First-principles data

## paraelectric hexagonal MnO<sub>3</sub>Y
r2SCAN results
maximum local moment m<sub>max</sub>: 3.14 μ_B
saturation magnetisation μ_0M_s: 0.00 T
experiment: MnO3Y (hexagonal MnO3Y type, P63cm): ordered moment = 3.5 μB (for Mn, neutron diffraction); MnO3Y (hexagonal, P63cm): saturation moment per atom = 0.04 μB (in a saturating field, average per Mn over oxygen-deficient strained film on Al2O3 with coexisting ferromagnetic and antiferromagnetic regions, SQUID magnetometry)

## Al<sub>2</sub>O<sub>7</sub>Ti<sub>2</sub> (C2/m)
r2SCAN results
density ρ: 3.76 g/cm3
decomposition energy (negative if stable): 56 meV/atom
E<sub>coh</sub> per atom: 6.57 eV atom⁻¹

## AuBiTe<sub>2</sub> (R-3m)
r2SCAN+rVV10 results
formation enthalpy: -0.09 eV atom⁻¹

## osarsite (AsOsS)
r2SCAN results
formation enthalpy: -0.44 eV atom⁻¹

## Cd<sub>2</sub>OS (Pmn2<sub>1</sub>)
HSE06 results
V/N: 20.2 Å^3/atom

## Bi<sub>2</sub>HgNa<sub>2</sub>Pt (I-42d), spin-restricted
r2SCAN results
formation enthalpy: -0.31 eV atom⁻¹

## Cu<sub>2</sub>O<sub>4</sub>Zn (Fd-3m), compare: mixture
RPBE results
V<sub>0</sub> (RPBE): 10.94 Å^3/atom
RPBE enthalpy of formation ΔH<sub>f</sub> at 0 K: -0.534 eV atom⁻¹
largest magnetic moment on any atom in GGA-RPBE: 0.91 μ_B

## MnCl2 (P42/nmc)
r2SCAN+U results
density ρ: 2.56 g/cm3
experiment: MnCl2 (scacchite, R-3m): density = 2.98 g/cm³ (specific gravity)

## Ca2ZnN2 (I4/mmm)
PBE results
V/N: 16.3 Å^3/atom
experiment: volume = 16.26 Å³/atom (diffraction)

## CdCsP (P4/nmm)
PBE results
calculated band gap E<sub>g</sub>: 0.53 eV

## OV (P6<sub>3</sub>/mmc)
HSE06 results
calculated lowest direct bandgap: 2.20 eV

## BNi<sub>4</sub>U (P6/mmm)
r2SCAN results
remark: the magnetic order is undecided
net magnetization: 0.29 Bohr magnetons per atom

## BiO<sub>4</sub>SbTl<sub>2</sub> (C2)
r2SCAN+rVV10 results
shear modulus: 16 GPa
E: 40 GPa

## AlO<sub>2</sub>Rh (R-3m)
r2SCAN results
V/N: 10.1 Å^3/atom

## AuCrO2 (R-3m)
r2SCAN results
net magnetization: 0.00 Bohr magnetons per atom

## GaLaSi (I4<sub>1</sub>md)
r2SCAN results
density ρ: 5.83 g/cm3
decomposition energy (negative if stable): -14 meV/atom
E<sub>coh</sub> per atom: 4.62 eV atom⁻¹
electronic density of states at the Fermi level N(E<sub>F</sub>): 0.27 per eV per atom

## Mn5Fe2S8 (I-4m2)
r2SCAN+rVV10 results
maximum local moment m<sub>max</sub>: 4.08 μ_B
saturation magnetisation μ_0M_s: 0.19 T
energy by which FM order is favored over the best competing order: -359 meV per magnetic atom

## GdMnO<sub>4</sub>Sr (I4mm)
r2SCAN+U+rVV10 results
remark: the magnetic order is undecided
maximum local moment m<sub>max</sub>: 6.84 μ_B
saturation magnetisation μ_0M_s: 0.00 T
spin polarization ratio at the Fermi energy (absolute value): 0.0 %
energy by which FM order is favored over the best competing order: -1 meV per magnetic atom

## Mn3Fe2Ti3O12 (P1)
r2SCAN+U results
V/N: 10.7 Å^3/atom

## K5Tl3Gd2O10 (R-3m)
r2SCAN results
V/N: 16.1 Å^3/atom

## K<sub>2</sub>MnSe<sub>2</sub> (Ibam)
r2SCAN results
maximum local moment m<sub>max</sub>: 4.18 μ_B
saturation magnetisation μ_0M_s: 0.00 T
energy by which FM order is favored over the best competing order: -159 meV per magnetic atom

## AcCuS<sub>2</sub> (P2<sub>1</sub>/c)
HSE06 results
calculated lowest direct bandgap: 2.81 eV

## AgO<sub>6</sub>VW (Cm)
HSE06 results
calculated band gap E<sub>g</sub>: 2.58 eV

## FeNaP (P4/nmm)
r2SCAN results
density ρ: 3.57 g/cm3
decomposition energy (negative if stable): -70 meV/atom
E<sub>coh</sub> per atom: 3.53 eV atom⁻¹